DFT results

Measurements on CuCaO2 (P4/mmm) find an ordered moment of 0.51 μB (for Cu). At the r²SCAN level, CuCaO$_2$ in P4/mmm, No. 123 shows a maximum local magnetic moment of 0.47 μ_B and an absolute spin polarisation at the Fermi level of 0.0 %.
At the Boltzmann equation in r2SCAN level, WTaCsO$_6$ in Ima2, No. 46 (temperature: 300) shows an average κ$_L$ (r2SCAN, 300 K) of 3.17 W/(m·K), a lattice contribution to the thermal conductivity along the least conducting axis at 300 K, calculated by solving the BTE with the r²SCAN functional of 2.85 W/(m·K), a κ$_L$,max/κ$_L$,min at 300 K (r2SCAN, BTE) of 1.18, a mean relative phonon linewidth at 300 K (BTE, r2SCAN) of 3.0 % and a coherence fraction κ$_C$/(κ$_P$ + κ$_C$) at 300 K from r2SCAN BTE calculations of 17 %.
According to r²SCAN, Pt$_3$Ta$_2$S$_8$ in Pbam, No. 55 has a magnetic moment of 0.00 μB/atom.
As measured, InTe (tetragonal TlSe-type, I4/mcm) has a band gap of 0.4 eV (77 K, scanning tunnelling spectroscopy). As measured, InTe (tetragonal, I4/mcm) has a density of 6.29 g/cm³. According to HSE, InTe in R3m, No. 160 has a calculated minimum direct band gap of 1.38 eV and a crystallographic density D$_x$ of 5.12 g/cc.
At the r²SCAN level, ZnBe$_2$Ir in Fm$\bar{3}$m, No. 225 shows an rms Fermi velocity of 9.77 10⁵ m/s.
According to r²SCAN, Li₂HgZrF₈ in I4̄ has a magnetic moment of 0.00 μB/atom.
At the RPBE against the same mixture level, ZnLi$_2$Ge$_3$ in Pna2$_1$, No. 33 (compare: mixture) shows an E$_{RPBE}$(compound) − E$_{RPBE}$(competing-phase mixture) of 36 meV per atom.
According to r2SCAN+rVV10, Sn2(BO3)I in P321 has a magnetic moment of 0.00 μB/atom.
At the r2SCAN+rVV10 level, CdNa$_2$Te$_2$ in Ibam, No. 72 shows a crystallographic density D$_x$ of 4.48 g/cc and a crystal binding energy relative to isolated atoms of 2.58 eV/atom.
According to BEEF-vdW, InPbIBr$_2$ in P$\bar{1}$, No. 2 has a magnetic moment of 0.00 μB/atom.
According to r²SCAN, Ba3V2O8 in R-3m has an effective hole mass m$_h$* along the direction of largest mass of 5.66 m₀, an energy separation to the next band at the valence band maximum of 0.00 eV, a smallest vertical gap to the next band up among states near the conduction band edge of 0.19 eV and a minimum VB1–VB2 splitting over states near the VBM of 0.00 eV.
When Na4B2O5 (C2/c) is measured, the volume is 11.42 Å³/atom (diffraction). According to r²SCAN, Na$_4$B$_2$O$_5$ in C2/c, No. 15 has a V/N of 11.2 Å3/atom.